cubic HfRuCoSi (F-43m) by RPA@PBEsol (remark: doubtful: it includes the strain energy of another functional's geometry) -> formation energy from the elements -0.54 eV atom⁻¹
tetragonal TiCuAg (I4mm) by PET-OMat-S (machine-learned potential) -> formation energy from the elements 0.00 eV atom⁻¹
wurtzite beryllium telluride by HLE17 -> calculated energy band gap 3.24 eV [experimental value: BeTe (zincblende, F-43m): band gap 2.7 eV]
LaSc2In (P4/mmm), on the lattice of LaY2In by r²SCAN -> density of electronic states g(E) within roughly 0.2 eV on either side of the Fermi level 1.129 states/eV per atom, Fermi-surface average of vF 2.483 10⁵ m/s